K7CaGd2B15O30 (R32): theory against experiment

Volume. Calculations give 14.14 Å³/atom with r2SCAN. Experiment gives 13.95 Å³/atom (296 K, diffraction).